Measurements on FeNi3 (phase not stated) find an ordered moment of 2.91 μB (for Fe). Within PBE, FeNi3 (space group Pmmn) is found to have a D(E) averaged from about 0.2 eV below to about 0.2 eV above E_F of 0.845 states/eV per atom, a spin polarization near the Fermi level of -62.11 % and a largest on-site spin moment of 2.810 Bohr magnetons. A neutral vacant Ga site in NbGaS2Se2 (space group Pm) (24-atom simulation cell, with respect to the elemental phases) was studied in RPBE (remark: doubtful: it includes the strain energy of another functional's geometry), where its formation energy E_f equals 2.01 eV. Within MACE-MPA-0 (machine-learned potential), Nb2TaNa3O9 (space group P-3m1) is found to have a V/N of 12.8 A^3/atom. The (001) facet of NbGe2 (space group I4/mmm) (17.0 Å thin film) was studied in PBEsol, where its γ_surf equals 1.38 J/m². Experiment gives FeNi (P4/mmm) a volume of 11.49 Å³/atom (diffraction). L10 FeNi (space group P4/mmm) was studied in SevenNet-0 (machine-learned potential), where its V/N equals 11.3 A^3/atom. A neutral vacant S site (site 2 of 2) in Al4TeSeS2 (space group P3m1) (72-atom simulation cell, with respect to the elemental phases) was studied in LDA (remark: doubtful: it includes the strain energy of another functional's geometry), where its formation energy E_f equals 4.28 eV. Within r2SCAN, vacancy-ordered double perovskite PtCs2Br6 is found to have a formation enthalpy of -1.36 eV/atom. Ga2InAl5N8 (space group Cm) was studied in PET-OMAD-S (machine-learned potential), where its V/N equals 11.3 A^3/atom.